Computed values

## cubic WS₃ (Pm3̄m)
DFT (PBEsol) results
elastic modulus C44: 23.44 GPa
Poisson's ratio (Hill): 0.315
polycrystalline longitudinal sound velocity: 5.924 km/s
transverse acoustic velocity vT in polycrystalline form: 3.078 km/s
Debye temperature from elastic wave velocities: 351.1 K

## rhombohedral ordered In₁.₅Al₀.₅O₃ (R3), -2.4% strain applied along the [0001] axis
SevenNet-l3i5 (machine-learned potential) results
atomic volume: 12 Å³ per atom

## WSe₂, freestanding sheet
GFN1-xTB (tight binding) results
me*: 0.47 m_0

## tetragonal NiAuSi₄ (P4/mmm), 6 GPa
PBE+SOC results
remark: doubtful
density of states N(E) averaged over approximately EF ± 0.2 eV: 0.367 states/eV per atom

## rhombohedral Ba₂SbTaS₆ (R3̄)
DFT (PBE) results
ρ_calc: 4.937 g/cc
nearest-neighbor distance averaged over all atoms: 2.618 Å
a-axis lattice constant: 7.280 Å
lattice parameter c: 16.92 Å
mean distance d_avg of the 6 nearest atoms from the Sb site: 2.706 Å

## orthorhombic AgInSeTe (I2₁2₁2₁), -1.6% biaxial strain parallel to (001)
DFT (PBE) results
atomic volume: 32 Å³ per atom

## W3Mn3B4 (Amm2), +1% uniaxial strain along [001]
DFT (PBEsol) results
maximum first-shell W–neighbour separation r_max: 2.334 Å
mean strain normal to the load axis: -0.249 %

## cubic Y₃ScCu₄ (Im3̄m)
DFT (LDA) results
atomic volume: 19 Å³ per atom

## KI, freestanding sheet
PW91 results
electron affinity: 1.9 eV

## orthorhombic Rb₂Cu₃S₄ (Fmmm)
DFT (PBEsol) results
atomic volume: 23 Å³ per atom

## W3Mo2 (C2/m), +1.6% biaxial strain in the (001) plane
DFT (PBEsol) results
theoretical energy gap: 0.0 eV

## monoclinic ordered Ba₀.₅Sr₀.₅TiO₃ (Pm), +2.25% strain applied along the [010] axis
hybrid DFT (HSE06) results
remark: doubtful: the cells may differ in a second way, such as a distortion that only some of them made, so their differences needn't come from the stated change
theoretical minimum direct energy gap: 3.581 eV
experimental value: Ba0.5Sr0.5TiO3 (alloy, Pm-3m): smallest direct gap 3.96 eV (film, optical transmittance)